Calculated properties

PET-OMat-S (machine-learned potential) predicts that Ga6Se3S2 [R-3m] (remark: without LO-TO splitting) has a highest Γ-point phonon frequency of 196 cm^-1.
PBEsol predicts that In₂Ag₆Cu₃ [C2/m] (remark: without LO-TO splitting) has a highest Γ-point phonon frequency of 176 cm^-1.
PBEsol predicts that LaSH [P-6m2] (remark: without LO-TO splitting) has a highest Γ-point phonon frequency of 1132 cm^-1.
SevenNet-l3i5 (machine-learned potential) gives CaCoGe [P4/nmm] (remark: doubtful: it relaxed to a cell whose proportions differ from the given one's by over 8%; without LO-TO splitting) a highest Γ-point phonon frequency of 253 cm^-1.
optPBE-vdW predicts that Pb₃SeTe₂ [P-3m1] (remark: without LO-TO splitting) has a highest Γ-point phonon frequency of 125 cm^-1.
PBEsol predicts that ReRbO₄ [I4₁/a] ((100) plane strained biaxially by +1%) (remark: without LO-TO splitting) has a highest Γ-point phonon frequency of 979 cm^-1.
MACE-MPA-0 (machine-learned potential) gives SnEu₃SeTe₃ [R3m] (remark: without LO-TO splitting) a highest Γ-point phonon frequency of 135 cm^-1.
LDA gives Al₂InSb₃ [Imm2] (remark: without LO-TO splitting) a highest Γ-point phonon frequency of 316 cm^-1.
WC predicts that LiBaSeF [P4/nmm] (remark: without LO-TO splitting) has a highest Γ-point phonon frequency of 403 cm^-1.
EAM (force field) predicts that Ti3TaCo4Cu4 [Pmm2] (remark: without LO-TO splitting) has a highest Γ-point phonon frequency of 314 cm^-1.
r2SCAN gives PuGe₂ [P6/mmm] (remark: not the ground state; doubtful: the cell isn't fully relaxed; without LO-TO splitting) a highest Γ-point phonon frequency of 215 cm^-1.
MACE-MPA-0 (machine-learned potential) predicts that Cd₂Au₂Ca₃Sb₄ [P-3m1] (remark: without LO-TO splitting) has a highest Γ-point phonon frequency of 164 cm^-1.
SevenNet-0 (machine-learned potential) predicts that Ga₂ZnGd₉ [Cmmm] (remark: without LO-TO splitting) has a highest Γ-point phonon frequency of 118 cm^-1.
SevenNet-l3i5 (machine-learned potential) gives Mo₈W₂Ta [C2/m] (remark: without LO-TO splitting) a highest Γ-point phonon frequency of 219 cm^-1.
PBEsol gives GeO₂ [P2₁/c] (remark: without LO-TO splitting) a highest Γ-point phonon frequency of 954 cm^-1. Experimentally, GeO2 (rutile-type, P42/mnm) has a highest zone-centre phonon of 873 cm⁻¹ (300 K, micro-Raman spectroscopy).
HSE06+D3 gives CS2 [P42/mnm] (at 4.5 GPa) (remark: without LO-TO splitting) a highest Γ-point phonon frequency of 1553 cm^-1. When CS2 (Cmce) at ambient pressure is measured, the highest zone-centre phonon is 1530 cm⁻¹ (ATR infrared).